Calculated properties

r²SCAN predicts that TaNiCo4 (space group F-43m) has a density of states within about 0.4 eV of the Fermi level of 1.077 states/eV per atom, a spin polarisation near the Fermi level of -59.43 %, a highest zone-centre vibration of the computed cell of 393.5 cm⁻¹ and a largest spin moment on one atom of 1.746 μB.
GGA-PBEsol predicts that KCuCl2 (space group R-3m) (+2% biaxial strain in the (0001) plane) has a lowest optical phonon at the zone centre (negative if imaginary) of 82.48 cm⁻¹, a mean electronic relative permittivity of 2.286, a long-wavelength refractive index (mean over directions) of 1.512 and a birefringence (extraordinary less ordinary index) of 0.143.
GGA-PBEsol gives the cesium tin hydride Cs2SnH6 (space group P-3m1) (remark: doubtful) a hole mass (harmonic mean over directions) of 0.979 m_e.
r2SCAN+SOC gives Sc2CuAgSn2S6 (space group Cm) (+1% uniaxial strain along [100]) a calculated band gap of 1.1 eV.
r2SCAN+SOC gives the niobium tungsten tantalum carbide Nb2WTaC4 (space group Cm) an energy of formation of -0.2 eV/atom.
MS1 predicts that KCuF2 (space group I-42d) has an energy of formation of -1.7 eV/atom.
LDA (VWN) predicts that CaLaCu4 (space group Imm2) (on the lattice of CaLaAu4) has a density of states within about 0.2 eV of the Fermi level of 0.602 states/eV per atom.
GGA-PBEsol predicts that polar orthorhombic hafnium oxide (space group Pca2_1) ((001) plane strained biaxially by -3%) has an energy relative to the unstrained cell of 31.17 meV/atom and a mean in-plane stress, positive in tension of -15.66 GPa.
r²SCAN gives Fe2Sb2O7 (space group C2/m) (remark: not the ground state) a longitudinal speed of sound in a polycrystal of 4.829 km/s, a transverse speed of sound in a polycrystal of 2.263 km/s and an elastic Debye temperature of 314.7 K.
r2SCAN+D3(BJ) predicts that monoclinic indium monoselenide has a volume of 27 Å³/atom.
HSE06+D3(BJ) predicts that silicon monosulfide (space group Cmc2_1) (biaxially strained by +3% in the (010) plane, cell otherwise fixed) has a lowest optical phonon at the zone centre (negative if imaginary) of 47.61 cm⁻¹.
PBEsol+DMFT gives the W-Ni-Pt compound WNi2Pt2 (space group C2/m) a largest lasting moment of a d shell in the paramagnet of 0.102 μB, a largest instantaneous moment of a d shell of 1.035 μB and a mass enhancement of the quasiparticles of 1.245.
r2SCAN+SOC predicts that the La-Ag-Pt-Al compound LaAgPt2Al2 (space group Cccm) (remark: doubtful) has a density of states within about 0.4 eV of the Fermi level of 0.503 states/eV per atom.
LDA gives the iron copper boride FeCuB2 (space group Imm2) a density of states within about 0.2 eV of the Fermi level of 0.454 states/eV per atom and a mean Fermi velocity of 3.741 10⁵ m/s.
vdW-DF-cx predicts that the magnesium lutetium carbide MgLu3C (space group Pm-3m) has a density of states within about 0.2 eV of the Fermi level of 1.216 states/eV per atom.
MACE-MPA-0 (machine-learned potential) gives BaSr2Ga3Sn3H3 (space group R3) a shear modulus (Hill average) of 25.86 GPa, a Young's modulus (Hill average) of 63.24 GPa, an elastic constant C11 of 90.96 GPa, an elastic constant C12 of 26.23 GPa, an elastic constant C13 of 21.15 GPa and an elastic constant C33 of 44.71 GPa.
r²SCAN predicts that ZnGeO3 (space group Amm2) (+2.4% uniaxial strain along [010], other dimensions held) has a mean distance to the nearest neighbour of 1.809 Å, a shortest distance from Ge to its first shell of neighbours of 1.734 Å and a longest distance from Ge to its first shell of neighbours of 1.814 Å.
evGW0@r2SCAN gives YZnAsO (space group P4/nmm) (keeping the YZnPO lattice) a calculated band gap of 1.8 eV. As measured, unstrained YZnAsO (P4/nmm) has a band gap of 1.9 eV (optical).
TPSS gives the barium palladium rhodium germanide BaPdRhGe2 (space group I-4m2) (keeping the BaCoRhGe2 lattice) a density of states within about 0.2 eV of the Fermi level of 0.639 states/eV per atom.
GGA-PBEsol predicts that the Ir-Ga compound IrGa2 (space group Fm-3m) has a volume of 17 Å³/atom. In experiments on IrGa2 (Cmcm), the volume is 15.32 Å³/atom (diffraction).
HSE gives chalcopyrite copper gallium diselenide (biaxially strained by +1% in the (100) plane, cell otherwise fixed) a mean distance to the nearest neighbour of 2.446 Å, a shortest distance from Ga to its first shell of neighbours of 2.442 Å and a longest distance from Ga to its first shell of neighbours of 2.443 Å.
GGA-PBEsol gives V2AlC MAX phase (space group P63/mmc) (-1% biaxial strain in the (10-10) plane) a density of states within about 0.2 eV of the Fermi level of 0.540 states/eV per atom, an energy relative to the unstrained cell of 3.050 meV/atom and a mean in-plane stress, positive in tension of -4.194 GPa.
HSE predicts that Li3MoO3F3 (space group R3) has an energy of formation of -2.6 eV/atom.
r²SCAN predicts that ordered Ag2AuTa0.5Nb0.5S4 (space group P-4m2) has a hole mass (harmonic mean over directions) of 0.670 m_e, a highest zone-centre vibration of the computed cell of 393.7 cm⁻¹ and an energy of mixing from Ag6TaNbS8 and Au6TaNbS8 in the P-4m2 structure of -0.191 meV/atom.
HISS predicts that the Ca-Zn-La compound CaZn2La (space group Fm-3m) has a density of states within about 0.2 eV of the Fermi level of 0.603 states/eV per atom.
PET-MAD-S 1.6 (machine-learned potential) predicts that ordered Ga0.2Sc0.4Al0.4N (space group C2) has an energy of formation of -1.5 eV/atom.
PET-OMat-S (machine-learned potential) predicts that delta′-dititanium nitride ((001) plane strained biaxially by +2%) has a lowest optical phonon at the zone centre (negative if imaginary) of 190.8 cm⁻¹.
HSE gives the cesium silver arsenide Cs2AgAs (space group Cmcm) ((001) plane strained biaxially by +1.5%) a calculated band gap of 1.7 eV.
r2SCAN+SOC gives LiIn3Sb2Te2 (space group P-4m2) a mean electron mass of 0.05 m_e.
MS-B86bl predicts that IrRhSn4 (space group P4/mmm) has an energy of formation of -0.4 eV/atom.
PET-OMAD-S (machine-learned potential) predicts that CaHgO2 (space group P63/mmc) has a bulk modulus of 74 GPa.
MS1 predicts that the molybdenum aluminum germanide Mo6AlGe (space group Pm-3) has a volume of 15 Å³/atom.